Simulation summary

PBE gives aluminum tantalate (Cmc2_1, No. 36) (+3% uniaxial strain along [001]) (remark: doubtful) a mean electron mass of 2.29 m_e. PBE gives boron subphosphide (R-3m, No. 166) (at 3 GPa) a computed band gap of 2.5 eV. Measurements on B6P (R-3m) at ambient pressure find a band gap of 3.3 eV (300 K, indirect). PBE predicts that In2Ga2AlP5 (R3m, No. 160) has a hole mass (harmonic mean over directions) of 0.198 m_e. GFN1-xTB (tight binding) predicts that trinickel silicide (Pm-3m, No. 221) (+1.2% biaxial strain in the (111) plane) has a lowest optical phonon at the zone centre (negative if imaginary) of -72.64 cm⁻¹. PBE predicts that La2S2Te (I4/mmm) (at 2 GPa) (remark: doubtful) has a mean electron mass of 0.43 m_e. PBE predicts that In2Ga3AlN6 (Pm, No. 6) (-1.5% biaxial strain in the (001) plane) has an energy relative to the unstrained cell of 6.488 meV/atom and a mean in-plane stress, positive in tension of -5.304 GPa. PBE gives simple cubic tin a volume of 29 Å³/atom. When Sn (I41/amd) is measured, the volume is 27.06 Å³/atom (298 K, diffraction). PBEsol predicts that Na3LiS4 (P3m1, No. 156) has a volume of 20 Å³/atom. PBE predicts that BaSr2Hf3O9 (P-3m1) has a hole mass (harmonic mean over directions) of 1.244 m_e. r²SCAN gives a free-standing 2D crystal of HfZrSe4 (+0.8% biaxial strain in its plane) an ionization energy of 5.9 eV. PBE gives half-Heusler HfNiSi (-0.75% biaxial strain in the (001) plane) (remark: doubtful) a mean electronic relative permittivity of 19.60 and a long-wavelength refractive index (mean over directions) of 4.428. PBE predicts that YMnS3 (Pm-3m) has a computed band gap of 0.0 eV. PBEsol predicts that Sr2PbO4 (Pbam) (-0.75% uniaxial strain along [100]) has a volume of 15 Å³/atom. When unstrained Sr2PbO4 (Pbam) is measured, the volume is 15.47 Å³/atom (diffraction). SevenNet-l3i5 (machine-learned potential) gives Pb2Sb2Te5 (Cm, No. 8) an energy of formation of -0.2 eV/atom. PBEsol gives MnNiTi2O6 (R3, No. 146) a net moment of 0.3 μB/atom. HSE06@PBE predicts that cadmium pyroantimonate (Fd-3m, No. 227) (+3% uniaxial strain along [001]) has a computed band gap of 2.0 eV. PBEsol gives YLuO3 (P3m1, No. 156) (+1.5% biaxial strain in the (0001) plane) a hole mass (harmonic mean over directions) of 0.868 m_e. HSE06@PBE gives HfSnSi2O8 (I-4m2) a computed band gap of 4.8 eV. rSCAN predicts that SnGeSTe (R3m, No. 160) (remark: doubtful: it includes the strain energy of another functional's geometry) has an energy of formation of -0.2 eV/atom. LDA predicts that CaVS3 (P4mm, No. 99) (spins alternating (001) planes) (remark: doubtful: it includes the strain energy of another functional's geometry) has an energy relative to the ferromagnetic start of 17.09 meV per V atom. LDA predicts that ReO3-type tungsten trioxide has a bulk modulus of 261 GPa. As measured, WO3 (P21/c) has a bulk modulus of 27 GPa. LDA predicts that In4PAsSb2 (I-4, No. 82) has a bulk modulus of 55 GPa. PET-OMAD-S (machine-learned potential) predicts that Si5C4Ge (Cm, No. 8) has an energy of formation of 0.0 eV/atom. r²SCAN predicts that TiNbMo2 (Imm2, No. 44) (+2.4% biaxial strain in the (001) plane) has a density of states within about 0.2 eV of the Fermi level of 0.904 states/eV per atom. PBEsol predicts that Mg2Lu (P63/mmc) has an energy of formation of 0.0 eV/atom. PBE+D2 predicts that tolbachite (CuCl2) (C2/m) has a largest spin moment on one atom of 0.471 μB. When it is measured, the ordered moment is 0.5 μB (monoclinic layered, for Cu, 2 K, neutron powder diffraction). PBEsol predicts that LiPtCd2 (Fm-3m, No. 225) has a bulk modulus of 101 GPa. PBEsol gives PdAuSn6Bi2 (C2, No. 5) an energy of formation of -0.2 eV/atom. HSEsol gives strontium titanate (Amm2, No. 38) (at 1.5 GPa) a computed band gap of 3.2 eV. Experiment gives SrTiO3 (perovskite) at ambient pressure a band gap of 3.2 eV (approximate value). PBE predicts that CSiO4 (F-43m, No. 216) has a Poisson's ratio (Hill average) of 0.326, a longitudinal speed of sound in a polycrystal of 11.30 km/s, a transverse speed of sound in a polycrystal of 5.738 km/s and an elastic Debye temperature of 803.2 K. PET-OMat-S (machine-learned potential) predicts that CdZn2SeTe2 (Cm, No. 8) (-2.4% biaxial strain in the (010) plane) has an energy relative to the unstrained cell of 8.903 meV/atom and a mean in-plane stress, positive in tension of -2.039 GPa. PET-OMat-S (machine-learned potential) gives MgCu3O4 (P3m1) (remark: without LO-TO splitting) a top optical phonon of 566 cm-1.